DFT results

compound, symmetry, case, method, calculated minimum direct band gap [eV], expt.
MgGeO₃ (magnesium metagermanate), P2₁/m, P = 2 GPa, DD-RSH-CAM, 7.535, "MgGeO3 (Pbca) at ambient pressure: optical gap 5.68 eV (polycrystal, 295 K, diffuse reflectance)"